Calculated properties

LDA predicts that SrGeN2 (110) (I-42d, No. 122) (t_film = 8.0 Å) has a theoretical smallest direct gap of 1.833 eV.
HSEsol gives SrPO3F (001) (P21/c, No. 14) (t_film = 3.4 Å) a theoretical smallest direct gap of 6.351 eV.
Experimentally, bulk LiGaO2 (Pna21) has a band gap of 5.6 eV (powder, optical band gap). HISS predicts that LiGaO2 (110) (I-42d, No. 122) (t_film = 9.5 Å) has a theoretical smallest direct gap of 5.299 eV.
HISS gives the (110) surface of CuBO2 (I-42d) (9.1 Å film) a theoretical smallest direct gap of 4.278 eV.
rVV10 predicts that a freestanding sheet of W2SeTe3 (P2/m, No. 10) (layer count 1) has a theoretical smallest direct gap of 1.106 eV.
MGGAC predicts that a (110) film of TaOsSb (about 13 Å thick (on the ordered crystal's own axes), with As for the outermost Sb) (remark: doubtful: the gap is so narrow that the bands may be crossed or inverted) has a theoretical smallest direct gap of 0.486 eV.
WC predicts that SiGe (Cm, No. 8) has a theoretical smallest direct gap of 0.993 eV.
HSE06 gives BeZn2STe2 (10-10) (P63mc, No. 186) (t_film = 6.9 Å) a theoretical smallest direct gap of 2.399 eV.
HSE06 gives MnAlSi (Pnma, No. 62) a theoretical smallest direct gap of 2.253 eV.
HISS predicts that RbKNaSb (10-10) (P-3m1, No. 164) (t_film = 14.6 Å) (remark: doubtful: the gap is so narrow that the bands may be crossed or inverted) has a theoretical smallest direct gap of 0.085 eV.
MS-PBEl gives Al5AsSb4 (100) (Imm2, No. 44) (t_film = 8.6 Å) a theoretical smallest direct gap of 1.104 eV.
TM predicts that In6Ga2TeSe7 (Cm) has a theoretical smallest direct gap of 0.733 eV.